DFT results

1. Br4Cs2F2Ta(110) surface in C2/m, 12.2 Å film: WC calculated VBM–CBM gap 0.0 eV
2. Cd2Cs2SnTe4 in C2/m: hybrid DFT (HSE06) calculated VBM–CBM gap 1.5 eV
3. AuGaS2(11-20) surface in R-3m, 7.2 Å film: r2SCAN+D3(BJ) calculated VBM–CBM gap 2.3 eV
4. SiTe (silicon monotelluride) in Cmc21, sheet, 1 layer: HSE06+D3 calculated VBM–CBM gap 1.2 eV [measured: bulk SiTe (amorphous): optical gap = 1.24 eV (mobility edge to mobility edge transition, pump-probe reflectivity)]
5. N4Ti2VZr(11-20) surface in R-3m, 4.5 Å film: HISS calculated VBM–CBM gap 0.0 eV
6. Al2NiPt, (110) film, about 8 Å thick, with Ti for the outermost Al: hybrid DFT (HSE06) calculated VBM–CBM gap 0.0 eV
7. As3Au6Cs2Rb4Sb in Pm: r2SCAN0 calculated VBM–CBM gap 2.4 eV
8. TaTiW in P3m1: r2SCAN+D3(BJ) calculated VBM–CBM gap 0.0 eV
9. YPtPdIn in F-43m, (110) surface, 7.1 Å film: hybrid DFT (HSE06) calculated VBM–CBM gap 0.0 eV
10. Nb5GaSn2 in C2/c, (001) surface, 11.5 Å film: hybrid DFT (HSE06) calculated VBM–CBM gap 0.0 eV [measured: bulk Nb5GaSn2 (I4/mcm): band gap = 0 eV (a metal, no gap)]
11. H2S3SeV2 in Pm: HSE12 calculated VBM–CBM gap 1.7 eV
12. SbAs3Ag4Se8 in R-3m: DFT (PBEsol) calculated VBM–CBM gap 0.0 eV
13. BaHAt in P4/nmm, (100) surface, 9.4 Å film: mBEEF calculated VBM–CBM gap 3.4 eV
14. Mo2Rh2Pt5 in C2/m, (100) surface, 16.5 Å film: hybrid DFT (HSE06) calculated VBM–CBM gap 0.0 eV
15. CrPPd, (10-10) film, about 11 Å thick, with Mn for the outermost Cr: hybrid DFT (HSE06) calculated VBM–CBM gap 0.0 eV
16. GaInO2(11-20) surface in R-3m, 4.5 Å film: HISS calculated VBM–CBM gap 0.2 eV
17. TaB (tantalum monoboride) in P21/m: TASK calculated VBM–CBM gap 0.0 eV [measured: TaB (Cmcm): band gap = 0 eV (a metal, no gap)]
18. BaGa5Rh2 in C2/m: hybrid DFT (HSE06) calculated VBM–CBM gap 0.0 eV
19. BeGeN2 in I-42d, (110) surface, 7.4 Å film: HSE12 calculated VBM–CBM gap 3.6 eV [measured: bulk BeGeN2 (Pmc21): band gap = 4.9 eV (powder, diffuse reflectance)]
20. Ti2NbGe2 in P4/mbm, (100) surface, 6.8 Å film: hybrid DFT (HSE06) calculated VBM–CBM gap 0.0 eV
21. Nb6Mo5Mn in Immm, (001) surface, 6.7 Å film: DFT (PBEsol) calculated VBM–CBM gap 0.0 eV
22. Pd3Te4 in C2/m: HISS calculated VBM–CBM gap 0.0 eV [measured: Pd1.5Te2 (alloy): band gap = 0 eV (a metal, no gap)]
23. AlSn3V12 in Fm-3: hybrid DFT (HSE06) calculated VBM–CBM gap 0.0 eV
24. CdPb2SeTe2(010) surface in Imm2, 9.3 Å film: r2SCAN+SOC calculated VBM–CBM gap 0.6 eV
25. AlGa2N2P in Imm2: HISS calculated VBM–CBM gap 1.6 eV
26. As2Ge2Mg2PSb in C2: HSE12 calculated VBM–CBM gap 1.7 eV
27. O10SnTi2Zn2Zr in Cm: hybrid DFT (HSE06) calculated VBM–CBM gap 4.4 eV
28. La4SSbSe2(110) surface in Imma, 9.1 Å film: HISS calculated VBM–CBM gap 0.0 eV
29. Br2INa in P63/mmc: hybrid DFT (HSE06) calculated VBM–CBM gap 2.3 eV
30. O12Pb4SnTi2Zr in Fmm2: hybrid DFT (HSE06) calculated VBM–CBM gap 3.6 eV
31. CaMnRuSi2(100) surface in I-4m2, 6.0 Å film: hybrid DFT (HSE06) calculated VBM–CBM gap 0.0 eV
32. CrMnIrSi in F-43m, (110) surface, 4.1 Å film: hybrid DFT (HSE06) calculated VBM–CBM gap 0.0 eV